Calculated properties

Compound, Symmetry, System, Method, Remark, Result, experiment
NaBiNb2O6, Fm-3m, -, GGA-PBEsol, -, atomic volume 12.7 Å^3/atom, -
cubic LaAlO3, Pm-3m, "+2% uniaxial strain along [110], other dimensions held", GGA-PBE, doubtful, hole effective mass m_h* harmonically averaged over directions 0.935 mₑ, -
tetragonal SiS2, I-42d, -, rev-vdW-DF2, -, atomic volume 21.5 Å^3/atom, volume 21.34 Å³/atom (diffraction)
YLuO3, P3m1, "biaxial ε_∥ = +1.2%, (0001) plane", GGA-PBE, -, E_strain 3.199 meV atom⁻¹; direction-averaged in-plane stress σ_ip (positive for tension) 3.365 GPa, -